Computed values

Crystal & Symmetry & System & Method & Remark & Result & experimental value \\
\hline
hexagonal Li$_{3}$P & - & - & PBEsol & - & compression modulus 41 GPa & bulk modulus = 30 GPa (hexagonal Na3As-type, powder, 300 K, XRD pressure-volume data) \\
InAl$_{2}$BN$_{4}$ & P$\bar{4}$2m, no. 111 & +2% uniaxial strain along [001], other dimensions held & GLLB-SC & - & directionally averaged hole effective mass (harmonic mean) 0.596 mₑ & - \\
InI & Cmcm & - & PBE & - & directionally averaged hole effective mass (harmonic mean) 0.279 mₑ & - \\
Ni$_{2}$Si & I4/mmm, no. 139 & - & PBEsol & - & compression modulus 185 GPa & Ni2Si (Pbnm, Pnma): bulk modulus = 147 GPa (third-order Birch-Murnaghan fit to 75 GPa, X-ray diffraction) \\
B20 PtAl & P2$_{1}$3, no. 198 & - & r²SCAN & - & volume 14.5 Å³ per atom & - \\
TaNbCN & Pmm2, no. 25 & - & TPSS & doubtful: it includes the strain energy of another functional's geometry & heat of formation -0.78 eV atom⁻¹ & - \\
3R-CuGaO$_{2}$ & - & at 5 GPa & PBEsol & - & unit-cell parameter a 2.936 Å; c-axis lattice parameter 17.08 Å; density 6.459 g/cm³; mean nearest-neighbour distance 1.868 Å; shortest O–neighbor distance in the first coordination shell 1.832 Å; longest O bond length in the first coordination shell 1.975 Å & CuGaO2 (R-3m) at ambient pressure: density = 6.034 g/cm³ (X-ray); CuGaO2 (delafossite, R-3m) at ambient pressure: a = 2.977, c = 17.171 Å \\
TiWN & P3m1 & - & LDA & - & density of states within about 0.2 eV of the Fermi energy 0.401 states/eV per atom; average v$_{F}$ 5.429 10⁵ m/s & - \\
Ge$_{3}$Si & P3m1, no. 156 & -3% biaxial strain in the (0001) plane & PET-OMat-S+D3(BJ) (machine-learned potential) & - & volume 21.1 Å³ per atom & - \\
rock-salt ZrC & - & - & PBE & - & volume 13.2 Å³ per atom & volume = 12.98 Å³/atom (298 K, diffraction) \\
Rb2NaRhF6 & Fm-3m & on the lattice of K2NaRhF6 & vdW-DF-cx & - & CBM effective mass 1.96 mₑ & - \\
rock-salt HfC & - & -1.5% uniaxial strain along [001] & PET-OMAD-S (machine-learned potential) & - & volume 12.1 Å³ per atom & - \\